Simulation summary

At the r2SCAN level, TaNb3As2P2 (space group Cm, monoclinic) shows a volume of 16.7 Å³ per atom.
According to r2SCAN, LaPdZnGa2 (space group I-4m2, tetragonal) has a volume of 19.6 Å³ per atom.
According to r2SCAN, hR24-WB3 (space group R-3m, rhombohedral) has a volume of 9.1 Å³ per atom.
At the MACE-MPA-0 (machine-learned potential) level, Cd5ZnS2Se4 (space group P31m, trigonal) shows a volume of 27.8 Å³ per atom.
At the PBEsol level, CaYAgTe3 (space group Cmcm, orthorhombic) shows a volume of 28.3 Å³ per atom.
At the BEEF-vdW level, Pt2CuAl (space group P4/mmm, tetragonal) shows a volume of 14.3 Å³ per atom.
According to HSE06, YTi2Ni9 (space group R-3m, rhombohedral) has a volume of 12.6 Å³ per atom.
At the PBEsol level, AgAu4Sn (space group C2/m, monoclinic) shows a volume of 17.8 Å³ per atom.
According to MACE-MPA-0 (machine-learned potential), MoWPt2Pd2 (space group Pmm2, orthorhombic) has a volume of 15.3 Å³ per atom.
At the r2SCAN+D3(BJ) level, TaNbMo2S7Se (space group Cm, monoclinic) shows a volume of 19.0 Å³ per atom.
According to PBEsol, ScV2B6 (space group P6/mmm, hexagonal) has a volume of 8.3 Å³ per atom.
According to MACE-MPA-0 (machine-learned potential), YRh4Ga2Al (space group R-3m, rhombohedral) has a volume of 15.3 Å³ per atom.
According to MACE-MPA-0 (machine-learned potential), Sr2Sn (space group Pnma, orthorhombic) has a volume of 37.8 Å³ per atom. Measurements on it find a volume of 37.94 Å³/atom (diffraction).
According to PET-OMAD-S (machine-learned potential), Ag9Cu (space group P4/mmm, tetragonal) has a volume of 16.1 Å³ per atom.
According to HSE06, ZrTiV2Mo4N8 (space group C2/m) has a volume of 9.7 Å³ per atom.
According to r2SCAN, MgInGa4O8 (space group F-43m) has a volume of 11.2 Å³ per atom.
According to PET-OMat-S (machine-learned potential), PtPdV6SiGe3 (space group Pm) has a volume of 14.2 Å³ per atom.
At the rMS-RPBEl level, HfZr2TiO8 (space group C222, orthorhombic) shows a volume of 13.8 Å³ per atom.
According to MACE-MPA-0+D3(BJ) (machine-learned potential), HgTe (space group P42/mnm) has a volume of 37.5 Å³ per atom. Experiment gives HgTe (F-43m) a volume of 34.01 Å³/atom (diffraction).
According to r2SCAN, Fe5Ga (space group C2/m, monoclinic) has a volume of 12.0 Å³ per atom.
According to rVV10, MnTa2F12 (space group P-1, triclinic) has a volume of 14.2 Å³ per atom.
At the HSE06 level, Ca3PdAl3Ge2 (space group P-62m) shows a volume of 20.5 Å³ per atom.
According to MACE-MPA-0 (machine-learned potential), Nb6CoRh (space group Pm-3, cubic) has a volume of 16.8 Å³ per atom.
At the rev-vdW-DF2 level, orthorhombic PdS2 (space group Pbca) shows a volume of 18.9 Å³ per atom. In experiments on PdS2 (Pbca), the volume is 18.99 Å³/atom (diffraction).